Computed values

compound, symmetry, method, result, observed
Co4Fe5Ge3O16, C2, DFT (r2SCAN), calculated smallest direct gap 0.35 eV, -
Fe2Hg3Ca4O10, R-3m, r2SCAN+U, calculated smallest direct gap 2.02 eV, -
double perovskite NbYbBa2O6, -, hybrid DFT (HSE06), calculated smallest direct gap 4.51 eV, -
Sc2SrF8, C2/m, hybrid DFT (HSE06), calculated smallest direct gap 8.19 eV, -
Na2Pd3Se4, Immm, hybrid DFT (HSE06), calculated smallest direct gap 1.58 eV, -
wurtzite-stannite CdCu2GeS4, -, hybrid DFT (HSE06), calculated smallest direct gap 1.68 eV, band gap 2.05 eV (orthorhombic)
AlFeBaTe4, Imm2, hybrid DFT (HSE06), calculated smallest direct gap 0.38 eV, -
ScLu2RbO5, C2/m, hybrid DFT (HSE06), calculated smallest direct gap 4.92 eV, -
TaSiCl8, Pm, hybrid DFT (HSE06), calculated smallest direct gap 2.30 eV, -
Co4Mn5S8Cl2, P-4m2, r2SCAN+rVV10, calculated smallest direct gap 1.01 eV, -
CdLaPO, R-3m, hybrid DFT (HSE06), calculated smallest direct gap 2.17 eV; crystallographic density Dx 6.09 g cm⁻³; formation energy ΔEcp relative to the most competing phases -30 meV/atom, -
ZnS2O7, P1, hybrid DFT (HSE06), calculated smallest direct gap 6.81 eV; crystallographic density Dx 2.81 g cm⁻³; formation energy ΔEcp relative to the most competing phases 36 meV/atom, -
KCuZnF6, R-3, DFT (r2SCAN), calculated smallest direct gap 0.97 eV, -
BaPt(CN)4, C2/m, hybrid DFT (HSE06), calculated smallest direct gap 5.06 eV, -
Mg4Li2GeAs2, Imm2, hybrid DFT (HSE06), calculated smallest direct gap 1.18 eV, -
Y3O4Cl, R-3m, r2SCAN+rVV10, calculated smallest direct gap 5.15 eV, -
NaBH4, P42/nmc, DFT (r2SCAN), calculated smallest direct gap 6.89 eV, -
LuCsSe2, P6_3/mmc, hybrid DFT (HSE06), calculated smallest direct gap 3.34 eV, -
NaAg(NO2)2, Pmm2, DFT (r2SCAN), calculated smallest direct gap 2.08 eV, -
LiBrO4, P2/c, hybrid DFT (HSE06), calculated smallest direct gap 2.13 eV, -
PbGeTeO6, P312, hybrid DFT (HSE06), calculated smallest direct gap 3.83 eV, -
LiHgMoO4, P-1, hybrid DFT (HSE06), calculated smallest direct gap 3.71 eV, -
TiBr2Cl, Cmcm, r2SCAN+U+rVV10, calculated smallest direct gap 1.46 eV, -
Cd3YCsTe5, R3m, hybrid DFT (HSE06), calculated smallest direct gap 1.93 eV, -
BiSr3O3Cl3, Pnma, r2SCAN+rVV10, calculated smallest direct gap 4.36 eV, -
CrCo2AsO6, R3, r2SCAN+U, calculated smallest direct gap 2.18 eV, -
LiBe(SO4)F, P-1, hybrid DFT (HSE06), calculated smallest direct gap 8.54 eV; crystallographic density Dx 2.26 g cm⁻³; formation energy ΔEcp relative to the most competing phases 14 meV/atom, -
Sr2Sb2O2Se3, C2/c, hybrid DFT (HSE06), calculated smallest direct gap 2.10 eV, "Sr2Sb2O2Se3 (P21/c): band gap 1.72 eV (powder, diffuse reflectance)"
CsClO4·H2O, P21, hybrid DFT (HSE06), calculated smallest direct gap 7.59 eV, -
AuCeCsSe3, Cmcm, hybrid DFT (HSE06), calculated smallest direct gap 1.57 eV, -
Ra2Cs3SbBr4, R-3m, hybrid DFT (HSE06), calculated smallest direct gap 1.62 eV, -
Au2LiCl3, C222_1, hybrid DFT (HSE06), calculated smallest direct gap 3.36 eV; crystallographic density Dx 5.13 g cm⁻³; formation energy ΔEcp relative to the most competing phases 25 meV/atom, -